DFT-r2SCAN run on defect chalcopyrite Ga2ZnSe4, +2% biaxial strain in the (001) plane finished: calculated band gap = 1.93 eV [experiment: unstrained Ga2ZnSe4 (defect chalcopyrite, I-4): band gap 2.2 eV (298 K, approximate)]
DFT-PBEsol run on Ti8CN3 in P2/m, +1.5% uniaxial strain along [010] finished: volume = 12.3 Å³ per atom
DFT-PBEsol run on HfZr3O8 in Amm2, -3% biaxial strain in the (001) plane (remark: doubtful) finished: hole mass (harmonic mean over directions) = 1.171 m_e
DFT-PBEsol run on PdCoFe in P3m1, no. 156, +2% uniaxial strain along [0001], other dimensions held finished: calculated band gap = 0.00 eV
MACE-MPA-0 (machine-learned potential) run on AuInO in Cmme, no. 67 finished: highest zone-centre vibration of the computed cell = 542.9 cm⁻¹
GFN1-xTB (tight binding) run on ordered Ga0.75Al0.25Sb0.25P0.25As0.5 in Pm, no. 6, +1.5% biaxial strain in the (001) plane finished: volume = 24.6 Å³ per atom
optB88-vdW run on ordered Cd0.75Zn0.25S in Cm, no. 8, -2.4% uniaxial strain along [100] finished: hole mass (harmonic mean over directions) = 0.374 m_e, energy relative to the unstrained cell = 2.200 meV/atom, uniaxial stress, positive in tension = -1.179 GPa
LAK run on β-Mg2P2O7 in C2/m, no. 12 finished: hole mass (harmonic mean over directions) = 2.210 m_e
DFT-PBE run on AlGa2PAs2 in Pm, no. 6, +2% biaxial strain in the (001) plane, other dimensions held finished: mean electron effective mass = 0.07 electron masses
DFT-PBEsol run on PbGeS2Se2, isolated sheet finished: calculated band gap = 0.00 eV
MACE-MPA-0 (machine-learned potential) run on PbClI in F-43m, no. 216 finished: volume = 35.7 Å³ per atom
PET-OMat-S+D3(BJ) (machine-learned potential) run on trigonal Te finished: volume = 32.8 Å³ per atom [experiment: volume 33.99 Å³/atom (diffraction)]
DFT-PBEsol run on BaSnTi2O6 in Pmm2 finished: lowest optical phonon at the zone centre (negative if imaginary) = -94.83 cm⁻¹
DFT-PBE run on CuAu-I Al0.5In0.5As, +1.2% biaxial strain in the (001) plane finished: hole mass (harmonic mean over directions) = 0.117 m_e, energy relative to the unstrained cell = 2.109 meV/atom, mean in-plane stress, positive in tension = 1.026 GPa
DFT-r2SCAN run on D019 AlTi3, -0.5% uniaxial strain along [0001] finished: volume = 16.5 Å³ per atom [experiment: unstrained AlTi3 (P63/mmc): volume 16.72 Å³/atom (300 K, diffraction)]
DFT-PBE run on InMo4Se8 in F-43m, no. 216, -1.5% uniaxial strain along [110] (remark: doubtful: the cells may differ in a second way, such as a distortion that only some of them made, so their differences needn't come from the stated change) finished: net magnetic moment = 0.06 μB per atom